First-principles data

When GaAl2BP4 [#6] (+2% biaxial strain parallel to (001)) is calculated with HSE06@PBE, the calculated band gap is 1.57 eV. We ran PBEsol on Au3PTe4 [#121] (using the Cu3PTe4 cell parameters) and found that its calculated band gap is 0.00 eV. When Ni4SiGe3 [#6] (+2% biaxial strain in (001), no Poisson relaxation) is calculated with LDA, the calculated band gap is 0.00 eV. When W4SeTe7 [P3m1] is calculated with HSE06@PBE, the calculated band gap is 1.02 eV. We ran LDA on SnSi2 [#119] (-0.75% biaxial strain parallel to (001)) and found that its calculated band gap is 0.19 eV. We ran PW91 on LiMnSnO4 [Pmc21] (no spin) and found that its calculated band gap is 0.00 eV. We ran PBE0@PBE on an ultrathin sheet of GaSe (gallium(II) selenide) (strained +1.5% along both in-plane axes) and found that its calculated band gap is 3.10 eV. When NaFeO2 (sodium ferrite) [#12] is calculated with HSE06, the calculated band gap is 2.77 eV. We ran r2SCAN on Ba2HgZnO4 [P4/mmm] (-2% biaxial strain in the (001) plane) and found that its calculated band gap is 0.00 eV. We ran LAK on Li4H3O3Cl [#11] and found that its calculated band gap is 5.11 eV. When 2H-tungsten diselenide is calculated with LDA, the calculated band gap is 0.84 eV. Measurements on WSe2 (P63/mmc) find a band gap of 1.2 eV (2H). When CoNiIn [#156] (+3% biaxial strain parallel to (0001)) is calculated with LAK, the calculated band gap is 0.00 eV. When AlGaN2 [#156] is calculated with PBE0@PBE, the calculated band gap is 4.64 eV. We ran HSE06 on PbCdSeTe [#156] and found that its calculated band gap is 0.80 eV. We ran PBE on HfZrO4 (HZO) [#115] (+2.4% biaxial strain in (100), no Poisson relaxation) and found that its calculated band gap is 4.22 eV. We ran LDA on LiSr2LaTi4O12 [#139] and found that its calculated band gap is 1.87 eV. We ran r2SCAN+D3(BJ)-ATM on HfGeSi2O8 [#6] and found that its calculated band gap is 2.54 eV. We ran PBE on an ultrathin sheet of BiSb5Te9 (+0.5% uniaxial strain along the shortest lattice vector) and found that its calculated band gap is 0.65 eV. We ran HSE06@PBE on InGaSe2 [#23] (+1% biaxial strain parallel to (001)) and found that its calculated band gap is 0.59 eV. We ran HSEsol on In2Ga2PSbAs2 [#5] (under 4 GPa pressure) and found that its calculated band gap is 0.89 eV. When A-type samaria (using the Nd2O3 cell parameters) is calculated with PBEsol, the calculated band gap is 0.00 eV. As measured, unstrained Sm2O3 (phase not stated) has a band gap of 4.9 eV. We ran rSCAN on ScNbO4 (scandium niobate) [#115] and found that its calculated band gap is 2.27 eV. In experiments on ScNbO4 (P2/c), the optical gap is 4.8 eV (from a fit with excitons, not a Tauc plot, at room temperature, by diffuse reflectance, on a powder). When ScInO3 [#194] is calculated with GW (G₀W₀@PBE), the calculated band gap is 3.35 eV. We ran HSE06 on Zn3SiSe [#156] and found that its calculated band gap is 0.00 eV.